Simulation summary

Formula & Symmetry & Functional & Result & experimental value \\
\hline
CsBiGeS4 & P21/c & HSE06+D3 & a-axis lattice constant 6.457 Å; cell parameter along the b axis 6.742 Å; lattice parameter c 18.725 Å; ∠(a, c) 111.24 degrees & - \\
Cu2ZnGeSe4 & I-4 & revPBE+D3 & a-axis lattice constant 5.552 Å; lattice parameter c 11.031 Å & a = 5.61 Å (X-ray diffraction) \\
tetragonal Cs$_{2}$PdSe$_{8}$ & I4$_{1}$/acd & r²SCAN+D4 & a-axis lattice constant 15.103 Å; lattice parameter c 12.963 Å & - \\
PtTe & R-3m & SCAN & a-axis lattice constant 3.933 Å; lattice parameter c 20.569 Å & a = 3.961, c = 19.815 Å (ZrCl-type rhombohedral, 200 K, hexagonal setting, single crystal x-ray diffraction) \\